Computed values

At the r2SCAN+rVV10 level, the zirconium tin selenide ZrSnSe4 (P-3m1) shows a K0 of 34 GPa.
At the r2SCAN+rVV10 level, the (110) surface of chalcopyrite ZnGeAs2 (I-42d) shows a VBM depth below vacuum of 5.2 eV.
According to r2SCAN+rVV10, the cesium bismuth telluride CsBiTe2 (R-3m) has an E_form of -0.7 eV atom⁻¹.
According to RPBE, the (102) facet of intermetallic Y2Ni5Cu5 (Pmmm) (NSP calculation) has a γ_surf of 1.5 J/m^2.
According to G0W0@r2SCAN, cubic BaSnO3 (Pm-3m) (against: InP) has a calculated G0W0 band gap of 2.97 eV. Experiment gives it a band gap of 3.15 eV (powder, diffuse reflectance).
At the TASK level, LaAuO3 (C2/m) shows a calculated min. direct gap minus Eg (TASK mGGA) of 0.02 eV.
At the r2SCAN+rVV10 level, Zr6ON2 (Pnnm) shows a magnetic moment of 0.0 Bohr magnetons per atom.
According to r2SCAN meta-GGA, the (100) facet of zirconium niobium nitride Zr3NbN4 (Pm-3m) has a γ_surf of 1.6 J/m^2.
At the r2SCAN meta-GGA level, the barium aluminum oxide Ba6Al2O9 (I4/m) shows a crystal density of 5.65 g/cm³ and a cohesion energy of 5.67 eV atom⁻¹.
At the r2SCAN+rVV10 level, ZnAg2GeS4 (I-42m) shows an E_form of -0.4 eV atom⁻¹. As measured, ZnAg2GeS4 (phase not stated) has a formation enthalpy of -449.2 kJ/mol, or -0.582 eV/atom (298.15 K, from equilibrium with GeS, GeS2 and ZnS, extrapolated from about 500 K, EMF of galvanic cells).
According to r2SCAN+U, pyroxene-type iron metagermanate has an E_form of -1.8 eV atom⁻¹.
At the r2SCAN+rVV10 level, the (111) surface of Bi24NbSb7S48 (P1) shows a γ_surf of 0.3 J/m^2.
At the r2SCAN meta-GGA level, the (0001) facet of iron tungsten nitride FeWN2 (P6_3/mmc) shows a r2SCAN molecular adsorption energy of H2 of -0.57 eV.
At the r2SCAN+rVV10 level, TlGe3SbTe5 (R3m) shows a K0 of 38 GPa.
At the r2SCAN meta-GGA level, interstitial O in magnesium zirconium nitride MgZr2N3 (Pnma) shows an interstitial oxygen binding energy of 0.28 eV, a volume change on inserting one O atom of 12.0 Å3 and a ΔM_tot of the cell on adding one O atom of 0.00 μ_B.
According to a hydrogen-like model (on r2SCAN's band mass), a substitutional Hf impurity at the Sc site in yttrium scandium nitride YScN2 (R-3m) (remark: a hydrogen-like estimate) has a donor level below the CBM (HSE06) of 0.00 eV and a min(ET − EV, EC − ET) for the deepest defect level in HSE06 of 0.00 eV.
At the r2SCAN meta-GGA level, the (21-31) surface of ScNi5 (P6/mmm) shows a γ_surf of 2.2 J/m^2.
According to r2SCAN meta-GGA, the yttrium aluminum selenide Y4AlSe2 (Cmcm) has a magnetic moment of 0.0 Bohr magnetons per atom.
At the r2SCAN meta-GGA level, intermetallic La4PdCu3 (Pm) shows a volume of 25 Å3/atom.
At the r2SCAN meta-GGA level, Ag3AsSe4 (P-43m) shows a K0 of 50 GPa.
According to DFT-LDA, the (100) surface of L10 TiGa (P4/mmm) has a γ_surf of 2.1 J/m^2.
According to HSE06 hybrid DFT, Sb4As2Se3 (C2/m) has a calculated E_gap of 0.1 eV.
According to r2SCAN meta-GGA, the zirconium nitride Zr8N5 (R-3m) has an E_form of -1.5 eV atom⁻¹.
At the r2SCAN+rVV10 level, alpha-Zr (P63/mmc) shows a calculated E_gap of 0.0 eV. Experimentally, Zr (P63/mmc) has a band gap of 0 eV (a metal, no gap).